HgMgSeTe (Pmn21, No. 31); PET-OMat-S (machine-learned potential); formation energy -0.64 eV/atom
SrSnO3 (strontium stannate) (Imma, No. 74), at 7.5 GPa; PET-MAD-S 1.6 (machine-learned potential); V/N 12.7 Å³ per atom [measured: SrSnO3 (Pnma) at ambient pressure: volume = 13.07 Å³/atom (diffraction)]
Cu2Se3 (R-3m, No. 166), on the lattice of Cu2Te3; r2SCAN meta-GGA; electronic density of states near the Fermi level (within about 0.2 eV) 0.563 states/eV per atom
CaMg6Lu (P-6m2); HSE06 hybrid DFT; electronic density of states near the Fermi level (within about 0.2 eV) 0.623 states/eV per atom
Ru3Zn (Imm2, No. 44); DFT-LDA; V/N 13.2 Å³ per atom
TiMn4In (F-43m, No. 216); r²SCAN+rVV10 (remark: doubtful); formation energy -0.01 eV/atom
C3H9Br2IS (C2/c); r2SCAN meta-GGA; V/N 15.8 Å³ per atom [measured: volume = 15.46 Å³/atom (293 K, diffraction)]
GeSi5N8 (I-4, No. 82); evGW0@r²SCAN; computed minimum vertical band gap 6.074 eV
TiMo2S2Se4 (P3m1); DFT-LDA (remark: doubtful: it includes the strain energy of another functional's geometry); formation energy -0.92 eV/atom
Mn2FeCoNi2 (P3m1, No. 156), +4.5% shear strain between [11-20] and [1-100]; r2SCAN meta-GGA; computed electronic band gap 0.00 eV
Bi2Sb2S3 (R-3m); r²SCAN+D3(BJ); formation energy -0.32 eV/atom
1T-TiSe2 (P-3m1), +1.5% uniaxial strain along [1-100]; DFT-LDA; spectral reflectance at 589 nm 30.29 %; index of refraction at 589 nm 2.265; extinction coefficient at 589 nm 1.528; index of refraction at 193 nm 0.999; extinction coefficient at 193 nm 1.381 [measured: unstrained TiSe2 (P-3m1): refractive index = 5.92]
Pt2In (P63/mmc), at 10 GPa; HSE06 hybrid DFT; V/N 16.1 Å³ per atom
CrRh6Pt (P4/mmm, No. 123); DFT (PBEsol); computed electronic band gap 0.00 eV
Zn3SiO2F6 (P-3m1); DFT-LDA; computed minimum vertical band gap 3.393 eV
Rb3K2LiBi2 (R-3m, No. 166); r2SCAN meta-GGA; G_Hill 5.46 GPa; VRH Young's modulus 14.20 GPa; C11 25.78 GPa; C12 8.67 GPa; C13 2.07 GPa